DFT results

Calculations on the (101̄0) surface of CoCuSn₂ intermetallic (space group P3̄m1, #164) (film thickness 3.4 Å) with r2SCAN yield a total magnetic moment per atom of 0.45 μB per atom.
With MACE-MPA-0 (machine-learned potential), we obtain for Nb₃WMo₈ intermetallic (space group Immm, #71) (remark: without LO-TO splitting) an ω_max(Γ) of 248 1/cm.
With LDA, we obtain for the (100) surface of GaAlBAs3 (space group Imm2) (3.8 Å film) an electron affinity χ of 4.01 eV.
With PBEsol, we obtain for RhPt₃Zn₄ intermetallic (space group P4/mmm, #123) a C33 of 238.1 GPa, a C44 of 104.3 GPa and a ν_VRH of 0.371.
Calculations on Mo₃S₃SeTe₂ (space group Cm, #8) with r²SCAN+D3(BJ) yield a unit-cell parameter a of 5.724 Å, a unit-cell parameter b of 9.896 Å and a length of lattice vector c of 6.862 Å.
Calculations on the (110) surface of Ru₂CoNi₂Al₅ intermetallic (space group P4mm, #99) (film thickness 8.3 Å) with r²SCAN+rVV10 yield a DOS near E_F (about ±0.2 eV) of 0.492 states/eV per atom.
Calculations on the (101̄0) surface of MnCu₄In intermetallic (space group P6₃mc, #186) (film thickness 8.4 Å) with PBEsol yield a work function φ of 4.50 eV.
With r2SCAN, we obtain for Ga₂In₃N₂Sb₃ (space group C2, #5) a ⟨d_NN⟩ for N of 1.952 Å.
With PBEsol, we obtain for the (101) surface of titanium germanide Ti₂Ge (space group I4/mcm, #140) (film thickness 11.7 Å) an E_surf of 2.06 J m⁻².
Calculations on the niobium tungsten sulfide Nb₂WS₆ (space group C2/m, #12) with HSE06+D3(BJ) (remark: doubtful) yield a DOS near E_F (about ±0.2 eV) of 0.200 states/eV per atom.
With HSE06, we obtain for a substitutional copper impurity at the germanium site (Cu_Ge) in thortveitite-type Sc₂Ge₂O₇ (x_Cu = 16.7%) a theoretical largest gap near E_F of 3.485 eV, a theoretical HOMO-LUMO gap of 1.964 eV, a total spin moment per cell of 1 μ_B and a maximum local spin moment of 0.339 μ_B.
With PBEsol, we obtain for the (11-20) surface of PtPdSi4 (space group R-3m) (6.1 Å film) a DOS near E_F (about ±0.2 eV) of 0.403 states/eV per atom.
Calculations on the (110) surface of Ba₃SrCa₂ intermetallic (space group P4/mmm, #123) (film thickness 13.2 Å) with vdW-DF3-opt2 (remark: doubtful: it includes the strain energy of another functional's geometry) yield an E_surf of 0.41 J m⁻².
Calculations on Zr₂TiHfSe₂O₁₀ (space group Cm, #8) with HSE06+D3(BJ) yield a theoretical bandgap energy of 1.33 eV.
Calculations on a substitutional tin impurity at the magnesium site (Sn_Mg) in SrMgIn₂Al intermetallic (space group I4̄m2, #119) (1 in every 5 substituted) with PET-OMAD-S (machine-learned potential) yield a substitution energy E_sub of 0.15 eV.
Calculations on delafossite AgAlO2 (space group R-3m) with PET-MAD-S 1.6 (machine-learned potential) yield a mean atomic volume of 11.0 Å3/atom. In experiments on AgAlO2 (P63/mmc), the volume is 11.09 Å³/atom (diffraction).